Calculated properties

[r2SCAN+U+rVV10] VYCsBr6 (P312): hole mass (in the ab plane) = 28 m_e
[r2SCAN+U] Co2CuPbF8 (Cmmm): volume = 13.7 Å³ per atom
[r2SCAN meta-GGA] PtAsP (P2_1/c): reflectance (450 nm) = 49 %, reflectance (550 nm) = 51 %, reflectance (633 nm) = 51 %, reflectance (650 nm) = 51 %
[r2SCAN+U] MnNaP2O7 (P2_1): volume = 12.1 Å³ per atom; vs measured: MnNaP2O7 (P-1): volume = 12.18 Å³/atom (diffraction)
[r2SCAN + spin-orbit coupling] Zn3LaAs3 (Ama2): valence spin splitting = 3 meV, valence spin splitting coefficient α = 0.13 eV Å, conduction spin splitting = 0.00 meV
[r2SCAN+rVV10] BiNiTi (Pmma): mean Bader basin volume (Ti) = 10.9 Å³, mean Bader basin volume (Ni) = 15.1 Å³, mean Bader basin volume (Bi) = 33.9 Å³
[r2SCAN shifted to the HSE06 gap] CaSrOTe (P4/nmm): refractive index at long wavelengths = 2.22, electronic permittivity = 4.92, refractive index at 589 nm = 2.35, birefringence at long wavelengths = 0.087, birefringence at 589 nm = 0.127, onset of direct absorption at 1 per μm = 3.00 eV
[r2SCAN meta-GGA] GaPdSc2 (P4/mmm): unscreened plasma energy of free electrons = 4.58 eV, least unscreened plasma energy over polarisations = 4.41 eV, lowest plasmon = 12.68 eV, plasmonic quality −ε1/ε2 at 633 nm = 0.08, sunlight absorbed by an opaque piece = 46 %, daylight through a 10 nm film = 37 %